DFT results

r²SCAN predicts that Y6AsBi3Sb2 in C2, No. 5 (uniaxially strained by +3% along [100], zero transverse strain) has a mean distance to the nearest neighbour of 3.061 Å, a shortest distance from Sb to its first shell of neighbours of 3.101 Å and a longest distance from Sb to its first shell of neighbours of 3.182 Å.

PBEsol+DMFT predicts that VHfTaS6 in R3, No. 146 has a largest lasting moment of a d shell in the paramagnet of 1.707 μB, a largest instantaneous moment of a d shell of 2.254 μB and a mass enhancement of the quasiparticles of 2.952.

PBEsol gives Cs2Sr2PAs in P4mm (-2.25% biaxial strain in the (001) plane, other dimensions held) an energy relative to the unstrained cell of 5.893 meV/atom and a mean in-plane stress, positive in tension of -1.088 GPa.

MACE-MPA-0+D3(BJ) (machine-learned potential) predicts that As2S3 in P-1, No. 2 (+2% isotropic strain within the (001) plane) has a volume of 24.9 Å³/atom. When unstrained As2S3 (P-1) is measured, the volume is 24.42 Å³/atom (diffraction).

r²SCAN gives MgHf4TiNi6 in Imm2, No. 44 (ε_biax = +1% in the (001) plane, all other strains zero) a calculated band gap of 0.00 eV.

PBEsol predicts that FeTe in Cmcm has a volume of 16.7 Å³/atom. Experimentally, FeTe (P63/mmc) has a volume of 17.67 Å³/atom (diffraction).

PBEsol gives SrAgPb in P-62m, No. 189 an elastic constant C33 of 62.00 GPa, an elastic constant C44 of 26.21 GPa, a Poisson's ratio (Hill average) of 0.279, a longitudinal speed of sound in a polycrystal of 2.999 km/s, a transverse speed of sound in a polycrystal of 1.661 km/s and an elastic Debye temperature of 183.1 K.

SCAN gives Rb5AuO2Se in P4/mmm, No. 123 (remark: doubtful) a hole mass (harmonic mean over directions) of 2.196 m_e.

HSE06+D3(BJ) predicts that TiMoS2Se2 in P3m1 has a calculated band gap of 0.00 eV.

HSE06+D3(BJ) predicts that ZrTeSe4 in C2/m, No. 12 has a volume of 24.8 Å³/atom.

PBEsol gives AmO2 in P4_2/mnm, No. 136 a formation energy of -3.02 eV/atom. As measured, AmO2 (Fm-3m) has a formation enthalpy of -932.3 kJ/mol (298 K, solution calorimetry).

MS2 predicts that KNaSe in P4/nmm, No. 129 (remark: doubtful) has a hole mass (harmonic mean over directions) of 1.475 m_e.

LDA predicts that half-Heusler MgCuSb (-1.5% isotropic strain within the (001) plane) has a density of states within about 0.2 eV of the Fermi level of 0.147 states/eV per atom, an energy relative to the unstrained cell of 3.206 meV/atom and a mean in-plane stress, positive in tension of -1.892 GPa.

rev-vdW-DF2 gives SnPt2S2Se4 in P3m1 a density of states within about 0.2 eV of the Fermi level of 0.147 states/eV per atom.

HSE06 predicts that MgCuCl3 in R-3 has a density of 2.780 g/cm³, a mean distance to the nearest neighbour of 2.318 Å, a lattice constant a of 6.384 Å, a lattice constant c of 19.72 Å and a mean distance from the Cu site to its 3 nearest neighbours of 2.271 Å.

PET-MAD-S 1.6 (machine-learned potential) predicts that Ga2AlN2P in Imm2, No. 44 (+0.5% isotropic strain within the (010) plane) has a volume of 13.8 Å³/atom.